Benchmark for Na2Mn2(C2O4)(SO3)2·2H2O (C2/c)

### Volume
| source | value | notes |
|---|---|---|
| r2SCAN+U+rVV10 | 11.5 Å³/atom | calculated |
| expt. | 11.71 Å³/atom | 296 K, diffraction |